Simulation summary

SnSi2GeO8 [P2] by GGA-PBEsol -> mass per unit volume 5.703 g/cc, average nearest-neighbor distance 1.796 Å, a-axis lattice constant 4.333 Å, b-axis lattice constant 5.280 Å, cell length c 4.780 Å, cell angle beta (conventional cell) 91.57 °
ordered Mg1.5CdZn0.5BeS4 [No. 3] by r²SCAN -> mass per unit volume 3.223 g/cc, average nearest-neighbor distance 2.299 Å, a-axis lattice constant 5.424 Å, b-axis lattice constant 11.00 Å, cell length c 5.504 Å, cell angle beta (conventional cell) 90.10 °
ordered Hf0.25Zr0.75O2 [No. 121] by GGA-PBEsol -> mass per unit volume 7.305 g/cc, a-axis lattice constant 5.056 Å, cell length c 10.32 Å, average nearest-neighbor distance around Zr (CN = 4) 2.066 Å
VFe2CoN [No. 47] by GGA-PBEsol (remark: doubtful) -> mass per unit volume 7.588 g/cc, average nearest-neighbor distance 2.000 Å, average nearest-neighbor distance around Fe (CN = 2) 2.223 Å, average nearest-neighbor distance around Co (CN = 2) 1.819 Å
FeScInS4 [No. 74] by GGA-PBE -> mass per unit volume 3.847 g/cc, average nearest-neighbor distance 2.413 Å, a-axis lattice constant 7.423 Å, b-axis lattice constant 7.515 Å, cell length c 10.64 Å, average nearest-neighbor distance around In (CN = 6) 2.652 Å
Pb3Cd3SeS2Te3 [Cm] by GGA-PBE -> mass per unit volume 7.282 g/cc, average nearest-neighbor distance 2.927 Å, a-axis lattice constant 7.456 Å, b-axis lattice constant 12.90 Å, cell length c 7.472 Å, cell angle beta (conventional cell) 109.5 °
CuNiCo4S8 [No. 216] by r²SCAN -> mass per unit volume 4.972 g/cc, average nearest-neighbor distance 2.208 Å, a-axis lattice constant 9.363 Å, average nearest-neighbor distance around Cu (CN = 4) 2.222 Å, average nearest-neighbor distance around Ni (CN = 4) 2.176 Å
InGaO3 [No. 161] by GGA-PBE -> mass per unit volume 6.730 g/cc, average nearest-neighbor distance 1.998 Å, a-axis lattice constant 5.323 Å, cell length c 14.03 Å, average nearest-neighbor distance around Ga (CN = 6) 2.054 Å, average nearest-neighbor distance around In (CN = 6) 2.204 Å
ordered Na0.25Li0.75H [No. 221] by GGA-PBEsol -> mass per unit volume 1.036 g/cc, average nearest-neighbor distance 2.124 Å, a-axis lattice constant 4.248 Å, average nearest-neighbor distance around Li (CN = 6) 2.124 Å, average nearest-neighbor distance around Na (CN = 6) 2.124 Å
Fe2P-type Pt2Ge [P-62m] by r²SCAN -> mass per unit volume 16.53 g/cc, average nearest-neighbor distance 2.485 Å, a-axis lattice constant 6.724 Å, cell length c 3.561 Å, average nearest-neighbor distance around Ge (CN = 3) 2.472 Å; vs measured: a = 6.68, c = 3.53 Å (Fe2P type)
AlBN2 [P-4m2] by GGA-PBE -> mass per unit volume 3.336 g/cc, average nearest-neighbor distance 1.702 Å, average nearest-neighbor distance around B (CN = 4) 1.653 Å, average nearest-neighbor distance around Al (CN = 4) 1.850 Å
ordered Zn0.5Cd0.5Rh2O4 [No. 216] by r²SCAN -> mass per unit volume 7.277 g/cc, average nearest-neighbor distance 2.043 Å, a-axis lattice constant 8.684 Å, average nearest-neighbor distance around Zn (CN = 4) 2.044 Å, average nearest-neighbor distance around Cd (CN = 4) 2.144 Å
CuSbS2 [Pnma] by GGA-PBEsol -> mass per unit volume 5.178 g/cc, average nearest-neighbor distance 2.318 Å, a-axis lattice constant 6.012 Å, b-axis lattice constant 3.764 Å, cell length c 14.14 Å, average nearest-neighbor distance around Sb (CN = 3) 2.552 Å; vs measured: density = 4.98 g/cm³ (orthorhombic), a = 6.018, b = 3.796, c = 14.495 Å (diffraction, on the paper's own axes)
FePd2Co3Ni3 [No. 157] by GGA-PBEsol -> mass per unit volume 9.880 g/cc, average nearest-neighbor distance 2.459 Å, a-axis lattice constant 4.423 Å, cell length c 6.166 Å, average nearest-neighbor distance around Fe (CN = 12) 2.561 Å, average nearest-neighbor distance around Pd (CN = 12) 2.570 Å
CuPdSn8 [No. 21] by r²SCAN -> mass per unit volume 7.729 g/cc, average nearest-neighbor distance 2.781 Å, a-axis lattice constant 6.399 Å, b-axis lattice constant 11.77 Å, cell length c 6.390 Å, average nearest-neighbor distance around Cu (CN = 8) 2.778 Å
NbWS2Te2 [No. 6] by PBE+D3(BJ) -> mass per unit volume 7.774 g/cc, average nearest-neighbor distance 2.527 Å, average nearest-neighbor distance around W (CN = 6) 2.579 Å, average nearest-neighbor distance around Nb (CN = 6) 2.617 Å
Bi2InSbS2Te4 [Pm] by PBE+D3(BJ) -> mass per unit volume 6.934 g/cc, average nearest-neighbor distance 2.881 Å, a-axis lattice constant 7.290 Å, b-axis lattice constant 4.175 Å, cell length c 9.969 Å, cell angle beta (conventional cell) 104.0 °
ordered GeTe0.5S0.5 [No. 6] by GGA-PBE -> mass per unit volume 4.795 g/cc, average nearest-neighbor distance 2.560 Å, average nearest-neighbor distance around Te (CN = 3) 2.835 Å, average nearest-neighbor distance around S (CN = 3) 2.511 Å
Hf3Rh3Si2Ge [No. 174] by r²SCAN -> mass per unit volume 11.38 g/cc, average nearest-neighbor distance 2.562 Å, a-axis lattice constant 6.511 Å, cell length c 3.867 Å, average nearest-neighbor distance around Ge (CN = 9) 2.693 Å, average nearest-neighbor distance around Si (CN = 9) 2.613 Å
Sb4Sn3Ge5 [P2] by GGA-PBEsol -> mass per unit volume 7.021 g/cc, average nearest-neighbor distance 2.859 Å, a-axis lattice constant 3.064 Å, b-axis lattice constant 23.82 Å, cell length c 4.192 Å, cell angle beta (conventional cell) 111.2 °
Al4AsP3 [P-43m] by GGA-PBEsol -> mass per unit volume 2.719 g/cc, average nearest-neighbor distance 2.385 Å, a-axis lattice constant 5.522 Å, average nearest-neighbor distance around As (CN = 4) 2.433 Å, average nearest-neighbor distance around P (CN = 4) 2.378 Å
ordered Hf1.5Zr0.5WN3 [No. 146] by r²SCAN -> mass per unit volume 13.18 g/cc, average nearest-neighbor distance 2.230 Å, a-axis lattice constant 5.192 Å, cell length c 17.46 Å, average nearest-neighbor distance around W (CN = 6) 2.223 Å
NaBiSeS [No. 109] by LDA -> mass per unit volume 6.023 g/cc, average nearest-neighbor distance 2.805 Å, a-axis lattice constant 5.699 Å, cell length c 11.65 Å, average nearest-neighbor distance around S (CN = 6) 2.845 Å, average nearest-neighbor distance around Se (CN = 6) 2.898 Å
Ta3Nb3AsP5 [Cm] by r²SCAN -> mass per unit volume 9.033 g/cc, average nearest-neighbor distance 2.538 Å, a-axis lattice constant 11.95 Å, b-axis lattice constant 3.338 Å, cell length c 10.09 Å, cell angle beta (conventional cell) 106.3 °
InGaScAlO6 [No. 8] by GGA-PBEsol -> mass per unit volume 4.956 g/cc, average nearest-neighbor distance 1.867 Å, a-axis lattice constant 12.85 Å, b-axis lattice constant 3.169 Å, cell length c 5.928 Å, cell angle beta (conventional cell) 101.9 °
Sr2ZrTiO6 [Fm-3m] by LDA -> mass per unit volume 5.407 g/cc, average nearest-neighbor distance 2.119 Å, a-axis lattice constant 7.959 Å, average nearest-neighbor distance around Ti (CN = 6) 1.930 Å, average nearest-neighbor distance around Zr (CN = 6) 2.049 Å
Hf2TeSe3 [P3m1] by PBE+D3(BJ) -> mass per unit volume 7.908 g/cc, average nearest-neighbor distance 2.698 Å, a-axis lattice constant 3.742 Å, cell length c 12.49 Å, average nearest-neighbor distance around Se (CN = 3) 2.664 Å, average nearest-neighbor distance around Te (CN = 3) 2.878 Å
In5AlP6 [Pm] by GGA-PBE -> mass per unit volume 4.286 g/cc, average nearest-neighbor distance 2.509 Å, a-axis lattice constant 7.199 Å, b-axis lattice constant 4.158 Å, cell length c 10.18 Å, cell angle beta (conventional cell) 90.00 °
Ti2ZrNbGe2Si6 [No. 21] by GGA-PBEsol -> mass per unit volume 5.492 g/cc, average nearest-neighbor distance 2.581 Å, a-axis lattice constant 4.898 Å, b-axis lattice constant 8.697 Å, cell length c 8.426 Å, average nearest-neighbor distance around Nb (CN = 10) 2.713 Å
cubic niobium-tin by r²SCAN -> mass per unit volume 8.853 g/cc, average nearest-neighbor distance 2.729 Å, a-axis lattice constant 5.303 Å, average nearest-neighbor distance around Sn (CN = 12) 2.964 Å; vs measured: density = 8.92 g/cm³, a = 5.289 Å (A15, stoichiometric composition)
ordered Ba0.5Ca0.5WO4 [No. 82] by GGA-PBEsol -> mass per unit volume 6.355 g/cc, average nearest-neighbor distance 1.920 Å, a-axis lattice constant 5.440 Å, cell length c 11.89 Å, average nearest-neighbor distance around Ca (CN = 8) 2.532 Å, average nearest-neighbor distance around Ba (CN = 8) 2.661 Å
Cr3Mo [No. 225] by GGA-PBE -> mass per unit volume 8.263 g/cc, average nearest-neighbor distance 2.543 Å, a-axis lattice constant 5.873 Å, average nearest-neighbor distance around Cr (CN = 8) 2.543 Å, average nearest-neighbor distance around Mo (CN = 8) 2.543 Å